Simulation summary

Within DFT (PBE), ordered Ga0.5Al0.5N (P3m1) (-0.5% biaxial strain in the (0001) plane) (remark: doubtful: it includes the strain energy of another functional's geometry) is found to have an E_strained − E_unstrained of 3.647 meV/atom.

MoHfP2 (Imm2) (-2.4% uniaxial strain along [100]) was studied in DFT (PBE), where its lattice parameter a equals 3.186 Å, its lattice constant b equals 3.456 Å, its unit-cell parameter c equals 11.68 Å, its density ρ equals 8.684 g/cm³, its mean nearest-neighbour distance equals 2.500 Å and its minimum first-shell coordination distance d_min of Hf equals 2.589 Å.

Al6PAs2Sb3 (P3m1) (+0.75% biaxial strain in the (0001) plane) was studied in DFT (PBEsol), where its direction-averaged hole mass mh (harmonic mean) equals 0.248 m_0, its E_strained − E_unstrained equals 1.145 meV/atom and its ⟨σ∥⟩ (tension positive) equals 0.975 GPa.

Y2MnSbO7 (Imma) was studied in PBE+U, where its lattice parameter a equals 7.122 Å, its lattice constant b equals 7.476 Å and its unit-cell parameter c equals 10.34 Å.

Li3N (P6/mmm) (+3% biaxial strain in the (10-10) plane) was studied in DFT (PBEsol) (remark: doubtful), where its low-frequency dielectric constant equals 11.2. Experimentally, unstrained Li3N (P6/mmm) has a static permittivity of 10.5 (in the basal plane, infrared reflectivity).

Within PET-OMat-S (machine-learned potential), ordered Si1.5Ge1.5N4 (Pm) (-1.2% biaxial strain in the (001) plane) is found to have an E_strained − E_unstrained of 4.203 meV/atom and a ⟨σ∥⟩ (tension positive) of -4.842 GPa.

Ba2YNbO6 (Fm-3m) (+0.5% biaxial strain in the (111) plane) was studied in r2SCAN meta-GGA, where its theoretical band gap Eg equals 3.48 eV. When unstrained Ba2YNbO6 (Fm-3m) is measured, the band gap is 3.8 eV (powder, diffuse reflectance).

Within DFT (PBEsol), K2SeBr6 (Fm-3m) (at 2 GPa) is found to have a theoretical band gap Eg of 1.24 eV.

TiWO4 (Cmmm) (-2% uniaxial strain along [100]) was studied in DFT (PBE), where its maximum distance from Ti to its first-shell neighbors equals 2.024 Å and its average transverse strain equals 0.417 %.

Within DFT (PBEsol), ordered PtGe0.25Si0.75 (Pmn21) (+2.4% biaxial strain in the (010) plane) is found to have a density of states N(E) averaged over approximately EF ± 0.4 eV of 0.259 states/eV per atom, an E_strained − E_unstrained of 13.49 meV/atom and a ⟨σ∥⟩ (tension positive) of 5.750 GPa.

Within LDA (VWN), BiCuBr2I2 (P2/m) (at 6 GPa) (remark: doubtful) is found to have a direction-averaged hole mass mh (harmonic mean) of 0.698 m_0.

MnSeO4 (Cmcm) (spins ferromagnetic) was studied in RPBE+U, where its net magnetic moment μ equals 0.83 μB/atom.

Within DFT-LDA, TiReS2Se2 (Pm) (-1% biaxial strain in the (001) plane) is found to have a density of states N(E) averaged over approximately EF ± 0.4 eV of 0.466 states/eV per atom.

W2GaCuO8 (P2) (-3.6% uniaxial strain along [001]) was studied in r2SCAN+D3(BJ), where its theoretical minimum direct band gap equals 0.838 eV.

ordered Sb2Se0.5Te2.5 (P1) (+1% biaxial strain in the (100) plane) was studied in PBE+D3(BJ) (remark: doubtful: it relaxed to a cell whose proportions differ from the given one's by over 8%), where its E_strained − E_unstrained equals 1.340 meV/atom and its ⟨σ∥⟩ (tension positive) equals 0.715 GPa.

Ca5Ge3H (I4/mcm) (+4.5% shear strain between [100] and [001]) was studied in PBE+D3(BJ) (remark: doubtful), where its density of states N(E) averaged over approximately EF ± 0.4 eV equals 0.421 states/eV per atom.

Within MACE-MPA-0 (machine-learned potential), AuS (P63mc) is found to have a modulus of rigidity (Hill average) of 4.41 GPa, a Young's modulus (Voigt–Reuss–Hill average) of 12.91 GPa, an elastic stiffness c11 of 56.41 GPa, an elastic stiffness c12 of 53.53 GPa, an elastic stiffness c13 of 58.35 GPa and an elastic stiffness c33 of 103.8 GPa.

Within EAM (force field), Ni2Cu3 (C2/m) is found to have a modulus of rigidity (Hill average) of 62.64 GPa, a Young's modulus (Voigt–Reuss–Hill average) of 165.6 GPa, a Poisson's ratio from the Hill-averaged bulk and shear moduli of 0.322, a speed of sound (longitudinal, polycrystalline) of 5.191 km s⁻¹, a S-wave velocity of the polycrystalline material of 2.662 km s⁻¹ and a Debye temperature from elastic constants of 392.4 K.

tetragonal perovskite NbKO3 (-2.25% uniaxial strain along [110]) was studied in r2SCAN meta-GGA, where its lattice parameter a equals 3.945 Å, its unit-cell parameter c equals 4.151 Å, its density ρ equals 4.630 g/cm³, its mean nearest-neighbour distance equals 2.079 Å, its minimum first-shell coordination distance d_min of K equals 2.752 Å and its maximum distance from K to its first-shell neighbors equals 2.961 Å. In the lab, unstrained NbKO3 (perovskite type) shows a density of 4.62 g/cm³ (X-ray cell volume). In the lab, unstrained NbKO3 (tetragonal perovskite, P4mm) shows a = 3.997 Å.

ReMoTe4 (P-6m2) (at 2 GPa) was studied in HSE06 hybrid DFT, where its maximum spin magnetic moment on a single atom equals 0.939 μ_B.

Within MACE-MPA-0 (machine-learned potential), ZrHfAl4C5 (R3m) is found to have an atomic volume of 12.1 A^3/atom.

Within DFT (PBEsol), a two-dimensional (2D) nanosheet of TiSe2 (+1.5% biaxial strain in its plane) is found to have a density of states N(E) averaged over approximately EF ± 0.2 eV of 0.276 states/eV per atom, an E_strained − E_unstrained of 3.327 meV/atom and an average in-plane stress σ2D (+ tensile, − compressive) of 1.004 N/m.

Within r2SCAN+D3(BJ), Zr2YNaO6 (Amm2) (at 1.5 GPa) is found to have an atomic volume of 13.7 A^3/atom.

Within HSE06 hybrid DFT, Sn2SSe (Pmn21) (+3% biaxial strain in the (010) plane) is found to have a theoretical band gap Eg of 1.41 eV.